Calculated properties

Q: What does HSE06 give for a neutral O vacancy (3-fold site) in NiBi2PtO6 [R3] (30-atom cell)?
A: The calculated largest energy gap near the Fermi level is 1.973 eV, the calculated gap between the highest occupied and lowest unoccupied levels is 1.973 eV, the total magnetization of the cell is 6 Bohr magnetons and the max. atomic spin moment ms is 1.731 Bohr magnetons.

Q: What does HSE06 give for a V_F⁰ center in trigonal CsHgAlF6 [No. 149] (27-atom cell)?
A: The calculated largest energy gap near the Fermi level is 2.695 eV, the calculated gap between the highest occupied and lowest unoccupied levels is 1.563 eV, the total magnetization of the cell is 1 Bohr magnetons and the max. atomic spin moment ms is 0.321 Bohr magnetons.

Task: estimate the LDA result for 2H-copper aluminum oxide.
Answer: calculated largest energy gap near the Fermi level 1.903 eV and calculated gap between the highest occupied and lowest unoccupied levels 1.903 eV

Task: estimate the r²SCAN+rVV10 result for scheelite SrWO4 [I41/a].
Answer: calculated largest energy gap near the Fermi level 4.945 eV and calculated gap between the highest occupied and lowest unoccupied levels 4.945 eV

Task: estimate the EV93 result for La substituting for Ba in BaHfS3 [R-3c] (1 in 6).
Answer: calculated largest energy gap near the Fermi level 1.593 eV and calculated gap between the highest occupied and lowest unoccupied levels 0.000 eV

Task: estimate the HSE06 result for a neutral Ga-on-Al antisite in InGa4AlAs6 [Pm] (48-atom cell).
Answer: calculated largest energy gap near the Fermi level 1.141 eV and calculated gap between the highest occupied and lowest unoccupied levels 1.141 eV

Task: estimate the r2SCAN result for an Al_Mo center in a sheet of molybdenum ditelluride (11.1% Al) (remark: doubtful: the moment doesn't fit the electron count, so bands are partly filled on this k-mesh).
Answer: calculated largest energy gap near the Fermi level 0.309 eV and calculated gap between the highest occupied and lowest unoccupied levels 0.000 eV

Q: What does HSE06 give for SnGe2Si7 [P1] (remark: doubtful)?
A: The calculated largest energy gap near the Fermi level is 1.010 eV and the calculated gap between the highest occupied and lowest unoccupied levels is 1.010 eV.

In experiments on undoped MgGeO3 (Pbca), the optical gap is 5.68 eV (polycrystal, 295 K, diffuse reflectance).
Task: estimate the mBJ result for a Mn_Mg center in CaIrO3-type magnesium metagermanate (1 in 6).
Answer: calculated largest energy gap near the Fermi level 2.596 eV and calculated gap between the highest occupied and lowest unoccupied levels 2.596 eV

Q: What does N12 give for a neutral Li interstitial in Li2BaMnV2O8 [P-3] (42-atom cell) (remark: doubtful: the moment doesn't fit the electron count, so bands are partly filled on this k-mesh)?
A: The calculated largest energy gap near the Fermi level is 1.454 eV and the calculated gap between the highest occupied and lowest unoccupied levels is 0.000 eV.

Task: estimate the HSE06 result for a S_P center (site 1 of 3) in triclinic In3P2As [No. 1] (1 in 12).
Answer: calculated largest energy gap near the Fermi level 0.842 eV and calculated gap between the highest occupied and lowest unoccupied levels 0.000 eV

Q: What does HSE06 give for Ca substituting for Rb in CsRbOsO4 [I-4] (1 in 4) (remark: doubtful: the run may have ended in a false, metastable or unconverged electronic or spin state)?
A: The calculated largest energy gap near the Fermi level is 1.902 eV and the calculated gap between the highest occupied and lowest unoccupied levels is 0.402 eV.